{"formula": "NiCu4Sn", "sg": "F-43m", "case": "keeping the AuCu4Sn lattice", "xc": "WC", "density of electronic states g(E) within roughly 0.2 eV on either side of the Fermi level [states/eV per atom]": 0.603}
{"formula": "gamma′-TiCo3", "case": "+2.4% biaxial (110) strain at constant perpendicular cell length", "xc": "WC", "net magnetization [Bohr magnetons per atom]": 0.68}
{"formula": "CuPt4Al5", "sg": "P4/m", "xc": "PBEsol", "B_0 [GPa]": 181}
{"formula": "hexagonal zinc telluride", "sg": "P6_3mc", "case": "(10-10)-plane biaxial strain: +2.4%", "xc": "DD-r2SCANH", "computed min. direct gap [eV]": 2.233, "measured": "ZnTe (P63mc): band gap = 2.3 eV (nanostructure, micro-photoluminescence of single nanowires at room temperature)"}
{"formula": "Mo2SSeTe2", "sg": "Pm", "xc": "rSCAN", "remark": "doubtful: it includes the strain energy of another functional's geometry", "ΔE_f [eV per atom]": -0.49}
{"formula": "TiCu3", "sg": "Pmmn", "case": "-1% uniaxial strain along [010]", "xc": "PBEsol", "lowest zone-center optical phonon frequency (negative if imaginary) [cm-1]": 118.9}
{"formula": "MgAg4P2", "sg": "P4_2/mnm", "xc": "PET-OMAD-S (machine-learned potential)", "isotropic shear modulus μ (Hill approximation) [GPa]": 23.87, "E_VRH [GPa]": 65.49, "C11 [GPa]": 123.2, "C12 [GPa]": 68.78, "C13 [GPa]": 63.83, "C33 [GPa]": 128.0}
{"formula": "SrMgAg2Ga2", "sg": "P-3m1", "xc": "PBEsol", "B_0 [GPa]": 58}